DFT results

Q: What does rigid-ion Morse (force field) give for tetragonal ordered Sr0.5Ca0.5O (I41/amd)?
A: The volume is 15 Å³ per atom.

Task: estimate the optB88-vdW result for NaCl-type magnesium telluride.
Answer: volume 27 Å³ per atom
As measured, MgTe (P63mc) has a volume of 33.00 Å³/atom (diffraction).

Q: What does r2SCAN give for SrTa2O6 (P4/mmm)?
A: The volume is 14 Å³ per atom.
Experiment gives SrTa2O6 (Pnma) a volume of 13.12 Å³/atom (diffraction).

Q: What does LDA give for Ag2Ga2SeSTe2 (C2) (-0.5% biaxial strain in the (001) plane)?
A: The volume is 25 Å³ per atom.

Q: What does PBEsol give for w-boron nitride?
A: The volume is 6 Å³ per atom.
As measured, BN (F-43m) has a volume of 5.91 Å³/atom (diffraction).

Q: What does LDA give for tetragonal YBi2O4Br (P4/mmm)?
A: The volume is 17 Å³ per atom.
In experiments on it, the volume is 17.10 Å³/atom (diffraction).

Q: What does LDA give for monoclinic CdY4Se7 (Cm)?
A: The volume is 24 Å³ per atom.

Q: What does PBEsol give for Ga3AlSeTe3S2 (Cm)?
A: The volume is 27 Å³ per atom.

Q: What does PET-OMat-S+D3(BJ) (machine-learned potential) give for cubic ordered HgTe0.75S0.25 (P-43m)?
A: The volume is 33 Å³ per atom.

Q: What does r2SCAN give for orthorhombic ordered MgS0.5Se0.25Te0.25 (Amm2)?
A: The volume is 26 Å³ per atom.

Q: What does r2SCAN give for Sc5C (R-3m)?
A: The volume is 22 Å³ per atom.

Q: What does r2SCAN-L give for Nb5Mo (P4/mmm)?
A: The volume is 18 Å³ per atom.

Q: What does r2SCAN+rVV10 give for MoSn2S6 (R-3)?
A: The volume is 22 Å³ per atom.

Task: estimate the TM result for rhombohedral VGaF6 (R-3) (ε_biax = +2.25% in the (0001) plane).
Answer: volume 12 Å³ per atom

Q: What does r2SCAN give for orthorhombic ZnGaPO (Pca21)?
A: The volume is 16 Å³ per atom.

Task: estimate the r2SCAN result for rhombohedral Sc3YO6 (R-3).
Answer: volume 13 Å³ per atom